DFT results

With rMGGAC, we obtain for CdPI (Cmcm) a density of states within about 0.2 eV of the Fermi energy of 0.167 states/eV per atom. With PBEsol, we obtain for Hf2Zr6ON (Fm-3m) (uniaxial [110] strain of +0.5%) a density of states within about 0.2 eV of the Fermi energy of 0.768 states/eV per atom, a strain energy Es of 0.257 meV atom⁻¹ and a σ (uniaxial, tension positive) of 0.996 GPa. Calculations on NiPtCuAl3 (Pmm2) (pressurized to 2.5 GPa) with SG4 yield a density of states within about 0.2 eV of the Fermi energy of 0.427 states/eV per atom. Calculations on Ba2PtFeZn6 (Fm-3m) (at 2 GPa) with r²SCAN yield a density of states within about 0.2 eV of the Fermi energy of 0.479 states/eV per atom. With r²SCAN, we obtain for tetragonal yttrium disilicide ((110)-plane biaxial strain: +1%) a density of states within about 0.2 eV of the Fermi energy of 0.399 states/eV per atom, a strain energy Es of 2.001 meV atom⁻¹ and an average in-plane stress (tensile positive) of 1.665 GPa. With r2SCAN+rVV10, we obtain for ZrVS2Se2 (P-3m1) a density of states within about 0.2 eV of the Fermi energy of 0.297 states/eV per atom, a DOS spin polarization near EF of 78.49 % and a maximum atom-resolved spin moment of 1.372 μB. Calculations on MnFeZrGe2 (I-4m2) with mTASK yield a density of states within about 0.2 eV of the Fermi energy of 0.359 states/eV per atom, a DOS spin polarization near EF of -32.65 % and a maximum atom-resolved spin moment of 3.528 μB. With PBEsol, we obtain for ZrPt6Ag (P4/mmm) (+1.2% biaxial strain in the (001) plane) a density of states within about 0.2 eV of the Fermi energy of 0.878 states/eV per atom, a strain energy Es of 3.692 meV atom⁻¹ and an average in-plane stress (tensile positive) of 3.095 GPa. Calculations on L12 Mn3Ge ((111)-plane biaxial strain: +0.8%) with GAM yield a density of states within about 0.2 eV of the Fermi energy of 1.173 states/eV per atom, a mean Fermi speed of 2.799 10⁵ m/s, a DOS spin polarization near EF of -60.08 %, a maximum atom-resolved spin moment of 3.664 μB, a strain energy Es of 0.223 meV atom⁻¹ and an average in-plane stress (tensile positive) of 1.234 GPa. Measurements on unstrained Mn3Ge (Pm-3m) find an ordered moment of 0.87 μB (powder, for Mn, saturation magnetisation per Mn). Calculations on HfZrTiSe6 (P312) ((0001)-plane biaxial strain: +1.5%) with rev-vdW-DF2 yield a density of states within about 0.2 eV of the Fermi energy of 0.159 states/eV per atom, a strain energy Es of 3.798 meV atom⁻¹ and an average in-plane stress (tensile positive) of 1.806 GPa. With BEEF-vdW, we obtain for LaPtAs (I41md) a density of states within about 0.2 eV of the Fermi energy of 0.499 states/eV per atom, a Hill shear modulus of 35.30 GPa, an E_Hill of 94.69 GPa, a C11 of 143.3 GPa, a C12 of 71.51 GPa and a C13 of 72.91 GPa. Calculations on Bi2Te3-type indium(III) telluride (R-3m) with TASK yield a density of states within about 0.2 eV of the Fermi energy of 0.169 states/eV per atom.